DFT results

A substitutional Na impurity at the Ge site in orthorhombic CuGeO3 (substituted fraction x = 1/6) was studied in HSE06+D3(BJ) (remark: not the ground state), where its calculated maximum bandgap in the neighbourhood of the Fermi energy equals 0.936 eV, its calculated electronic gap between occupied and empty levels equals 0.585 eV, its net spin magnetization integrated over the cell equals 5 Bohr magnetons and its largest local spin magnetic moment μ_spin equals 0.842 Bohr magnetons. When undoped CuGeO3 (Pmma) is measured, the optical gap is 3.5 eV (roughly, at an unstated temperature, from the absorption edge).

Within r²SCAN, a neutral Zn-on-C antisite in Nb4ZnAlC2 [P-6m2] (supercell size: 32 atoms, reference: pure elements) is found to have a defect formation enthalpy ΔH_f of 5.52 eV.

A neutral Y-on-Pt antisite in YPt2Ni3 [P6/mmm] (36-atom cell) was studied in GGA-PBEsol, where its mean radial displacement of the defect's first coordination shell (positive outward) equals 0.084 Å and its maximum host-atom displacement Δr_max equals 0.204 Å.

Sc2Pd4Zn3 [C2/m] was studied in WC, where its density of states within about 0.4 eV of the Fermi energy equals 0.364 states/eV per atom.

Within PET-MAD-S 1.6 (machine-learned potential), a substitutional P impurity at the Te site (next to 6 Te) in PbTe3 [P4/nmm] (substituted fraction x = 1/24) is found to have a substitutional energy of 0.78 eV.

A substitutional Hg impurity at the Ga site (8-fold site) in Zr5Ga4 [P63/mcm] (substituted fraction x = 1/16) was studied in r2SCAN+SOC, where its density of states within about 0.4 eV of the Fermi energy equals 0.840 states/eV per atom.

A neutral Ga-on-P antisite (next to 4 Ga) in InGa2P3 [Pmn21] (cell size N_atoms = 24) was studied in PBEsol+D3(BJ) (remark: doubtful: the moment doesn't fit the electron count, so bands are partly filled on this k-mesh), where its net spin magnetization integrated over the cell equals 0.777 Bohr magnetons and its largest local spin magnetic moment μ_spin equals 0.094 Bohr magnetons.

Within r2SCAN+SOC, ordered Hf0.5Zr0.5Zn2 [Immm] is found to have an enthalpy of formation of -0.31 eV/atom.

Within r2SCAN+rVV10, a substitutional Cr impurity at the Ge site in CuInGeO4 [Cc] (substituted fraction x = 1/4) (remark: doubtful: differences from other cells or methods may come from unequal k-meshes, smearings or other settings) is found to have a largest local spin magnetic moment μ_spin of 1.673 Bohr magnetons.

Within HSE, a substitutional Hf impurity at the Zr site (site 1 of 2) in Zr2Ti3NbN6 [P3m1] (substituted fraction x = 1/8) (remark: doubtful: the cell isn't fully relaxed) is found to have a density of states within about 0.4 eV of the Fermi energy of 0.311 states/eV per atom.

Within GGA-PBEsol, a (100) slab of TlSbO4 [Cmmm] (film thickness 3.4 Å) is found to have a surface energy of 1.87 J/m2.

A substitutional Fe impurity at the vanadium site (site 3 of 3) in Ta4V3Rh [P4/mmm] (substituted fraction x = 1/12) was studied in GGA-PBEsol, where its density of states within about 0.4 eV of the Fermi energy equals 0.997 states/eV per atom.